Computed values

Sillén-type BaBiO2Br
functional: r2SCAN+rVV10
calculated E_g (direct): 3.68 eV

CdHfO3 (space group R3c)
functional: DFT-HSE06
calculated E_g (direct): 4.07 eV
calculated density: 8.80 g/cm³
E_compound − E_competing phases: 7 meV atom⁻¹

KCuTiSe3 (space group Cmc21)
functional: DFT-HSE06
calculated E_g (direct): 1.31 eV

InHf2NbO8 (space group P1)
functional: r2SCANh
calculated E_g (direct): 4.35 eV
calculated density: 8.32 g/cm³

CsGaCl4 (space group I41/a)
functional: DFT-HSE06
calculated E_g (direct): 6.05 eV

Si2H6Te (space group Pnn2)
functional: r2SCAN+D4
calculated E_g (direct): 3.23 eV

Sr2LaBi2F13 (space group Cm), no spin
functional: DFT-PBE
calculated E_g (direct): 4.62 eV

NaWF6 (space group C2/m)
functional: r2SCAN+U
calculated E_g (direct): 2.06 eV

RuSeS (space group P213)
functional: DFT-HSE06
calculated E_g (direct): 1.71 eV

half-Heusler LiMgBi
functional: DFT-HSE06
calculated E_g (direct): 0.72 eV
calculated density: 5.19 g/cm³
E_compound − E_competing phases: 168 meV atom⁻¹
measured: band gap 0.4 eV (antifluorite type)

La3TeS2Br3 (space group P21/m)
functional: DFT-HSE06
calculated E_g (direct): 2.97 eV

Tl4HgTe2Se (space group Iba2)
functional: DFT-HSE06
calculated E_g (direct): 0.54 eV

CoZrI4Br2 (space group C2/m)
functional: r2SCAN+U
calculated E_g (direct): 1.84 eV

Sr3BiO3Br3 (space group R3m)
functional: HSEsol
calculated E_g (direct): 5.49 eV
calculated density: 5.26 g/cm³
E_compound − E_competing phases: 11 meV atom⁻¹

KAsSeS (space group Pm)
functional: DFT-HSE06
calculated E_g (direct): 0.97 eV

Al(SeO3)Br·6H2O (space group R3)
functional: DFT-r2SCAN
calculated E_g (direct): 5.20 eV

CsLuS2 (space group P63/mmc)
functional: DFT-HSE06
calculated E_g (direct): 3.92 eV
calculated density: 5.52 g/cm³
E_compound − E_competing phases: -59 meV atom⁻¹

BaBiAlS4 (space group P21/c)
functional: r2SCAN+rVV10
calculated E_g (direct): 2.44 eV

CuB6S3 (space group R-3)
functional: DFT-PBE
calculated E_g (direct): 1.06 eV

K2BeF4 (space group Fd-3m)
functional: DFT-HSE06
calculated E_g (direct): 8.30 eV

RaPtI6 (space group R-3)
functional: DFT-HSE06
calculated E_g (direct): 1.76 eV

La2SnS5 (space group Pbam)
functional: DFT-HSE06
calculated E_g (direct): 0.73 eV

tetragonal Sr2CaWO6
functional: DFT-HSE06
calculated E_g (direct): 4.62 eV
measured: Sr2CaWO6 (P21/c): band gap 3.6 eV (powder, diffuse reflectance)

Co2(TeO3)Cl2 (space group P21/m)
functional: r2SCAN+U+rVV10
calculated E_g (direct): 3.12 eV

RbF3 (space group I4/mcm)
functional: PBE0
calculated E_g (direct): 5.59 eV
calculated density: 3.16 g/cm³
E_compound − E_competing phases: 82 meV atom⁻¹

Ag2TiBr6 (space group R3)
functional: DFT-HSE06
calculated E_g (direct): 1.83 eV

brannerite-type CdV2O6
functional: r2SCAN+U
calculated E_g (direct): 2.64 eV

Hg3Se2Cl2 (space group I213)
functional: DFT-PBE
calculated E_g (direct): 1.81 eV
measured: band gap 3.2 eV

Sr2CoH5 (space group P4/nmm)
functional: DFT-HSE06
calculated E_g (direct): 1.24 eV

LiLaO2 (space group P4/mmm)
functional: r2SCAN+rVV10
calculated E_g (direct): 1.37 eV

Tl2PbSnF6 (space group R3)
functional: DFT-HSE06
calculated E_g (direct): 4.05 eV

Cs2ThF6 (space group P-3)
functional: DFT-HSE06
calculated E_g (direct): 8.52 eV
calculated density: 4.80 g/cm³
E_compound − E_competing phases: 49 meV atom⁻¹